How well do first-principles methods describe LiBC4O8 (Pnma)?

Volume
- calculated, DFT (r2SCAN): 11.32 Å³/atom
- expt.: 11.37 Å³/atom (295 K, diffraction)